DFT results

Task: estimate the r2SCAN+rVV10 result for Zr₅S₉Cl₂ [C2/m].
Answer: average volume per atom 23.9 Å^3/atom

Q: What does r2SCAN+rVV10 give for TlAgHgTe2 [Pnma]?
A: The average volume per atom is 29.7 Å^3/atom.

Task: estimate the r2SCAN+rVV10 result for Ac4S3F2 [R-3m].
Answer: average volume per atom 24.8 Å^3/atom

Q: What does r2SCAN meta-GGA give for Cu₂LiIO₆ [C2/m]?
A: The average volume per atom is 12.9 Å^3/atom.

Task: estimate the r2SCAN meta-GGA result for PtNi₂Mn₃Sb₃ [P3m1].
Answer: average volume per atom 18.0 Å^3/atom

Q: What does HSE06 hybrid DFT give for Na2PdH3 [Fmm2]?
A: The average volume per atom is 14.9 Å^3/atom.

Task: estimate the optB86b-vdW result for Rh₄SbTe₇ [P3m1].
Answer: average volume per atom 24.0 Å^3/atom

In the lab, Cd4KP3 (R-3m) shows a volume of 24.20 Å³/atom (200 K, diffraction).
Task: estimate the r2SCAN meta-GGA result for Cd₄KP₃ [Cmcm].
Answer: average volume per atom 25.7 Å^3/atom

Task: estimate the r2SCAN meta-GGA result for HfAuNaF₆ [P6̄].
Answer: average volume per atom 12.0 Å^3/atom

Q: What does DFT (PBE) give for BiCs [P4₁]?
A: The average volume per atom is 61.6 Å^3/atom.

As measured, SbF3 (Ama2) has a volume of 16.76 Å³/atom (diffraction).
Q: What does r2SCAN+D4 give for SbF3 [Ama2]?
A: The average volume per atom is 15.9 Å^3/atom.

Experimentally, CuNa2P (Cmcm) has a volume of 20.05 Å³/atom (diffraction).
Q: What does DFT (PBE) give for CuNa₂P [Cmcm]?
A: The average volume per atom is 20.0 Å^3/atom.

Q: What does DFT (PBE) give for Rh₄Co₃Fe [Im3̄m]?
A: The average volume per atom is 13.2 Å^3/atom.

Q: What does r2SCAN+rVV10 give for PbAg₂SiSe₄ [I222]?
A: The average volume per atom is 24.3 Å^3/atom.

Q: What does r2SCAN meta-GGA give for Ni₂CoTi [P6₃/mmc]?
A: The average volume per atom is 11.4 Å^3/atom.

Q: What does r2SCAN meta-GGA give for MnLi₂Si [P4/nmm]?
A: The average volume per atom is 13.9 Å^3/atom.